r2SCAN meta-GGA gives BaIn4Li [Pmma] an atomic volume of 27.6 Å3/atom.
r2SCAN+D4 predicts that Nb2Te4O13 [P21/c] has an atomic volume of 15.4 Å3/atom. Experimentally, Nb2Te4O13 (P-1) has a volume of 14.45 Å³/atom (diffraction).
r2SCAN+D4 gives LuBiS3 [R3c] an atomic volume of 25.3 Å3/atom.
HSE06 hybrid DFT predicts that AuNbZn [F-43m] has an atomic volume of 18.8 Å3/atom.
HSE06+D3 gives zinc-blende CdS an atomic volume of 24.5 Å3/atom. In the lab, it shows a volume of 24.81 Å³/atom (diffraction).
r2SCAN meta-GGA gives Tc2OsZn [Fm-3m] an atomic volume of 14.1 Å3/atom.
r2SCAN meta-GGA predicts that LiO7Si2Ta [P21] has an atomic volume of 12.7 Å3/atom.
r2SCAN meta-GGA predicts that MgPtSi [Pnma] has an atomic volume of 17.5 Å3/atom.